{"compound": "orthorhombic Cs2Cu2Se4Sn", "space_group": "C222, orthorhombic", "method": "HSE", "volume [Å3/atom]": 29.1}
{"compound": "trigonal AlPO4 (aluminum phosphate)", "space_group": "P-3, trigonal", "observed": "AlPO4 (P3121): volume 12.89 Å³/atom (diffraction)", "method": "r²SCAN", "volume [Å3/atom]": 24.7}
{"compound": "trigonal CrLiTe3V", "space_group": "P-31m, trigonal", "method": "r2SCAN+rVV10", "E_f [eV/atom]": -0.68}
{"compound": "tetragonal AsFNi2O4", "space_group": "I41/amd, tetragonal", "method": "r2SCAN+U", "volume [Å3/atom]": 11.9}
{"compound": "tetragonal H2MnRh", "space_group": "P4/mmm, tetragonal", "method": "r²SCAN", "mass per unit volume [g/cm^3]": 8.28, "signed distance to the hull of all other phases (positive above) [meV per atom]": -3, "cohesion energy [eV/atom]": 3.55, "N(EF) [per eV per atom]": 0.08}
{"compound": "Cs2CuFe(CN)6", "space_group": "Fm-3m", "method": "r2SCAN+rVV10", "E_f [eV/atom]": -0.09}
{"compound": "rhombohedral Cr2O12Sr3W2", "space_group": "R3m, rhombohedral", "method": "HSE", "theoretical E_gap [eV]": 2.75}
{"compound": "orthorhombic Ba3Mn4Ni2P6", "space_group": "Fmmm, orthorhombic", "method": "r²SCAN", "mass per unit volume [g/cm^3]": 5.19, "signed distance to the hull of all other phases (positive above) [meV per atom]": 54, "cohesion energy [eV/atom]": 4.18, "N(EF) [per eV per atom]": 0.45}